1. trigonal MoSeTe (P-3m1, trigonal), 2D form, 1-layer-thick film: PBE+D3(BJ) (remark: doubtful) ionization potential 5.47 eV
2. monoclinic Ga3AlN4 (Cm, monoclinic): HSE06@PBE calculated band gap 3.49 eV [observed: Al0.25Ga0.75N (alloy, amorphous): optical gap = 4.1 eV (film, from transmission cutoff near 300 nm, UV-visible transmission)]
3. monoclinic ZrS2 (P21/c, monoclinic), (010) face, 12.7 Å thick: PBE0@PBE calculated smallest direct gap 2.736 eV
4. monoclinic Ru2GeSi (P21, monoclinic): HSE03 (remark: doubtful: the step to a band edge, which was taken from another method's bands, may not hold here) calculated smallest direct gap 0.623 eV [observed: RuSi0.5Ge0.5 (alloy, P213): band gap = 0.2 eV (electrical transport)]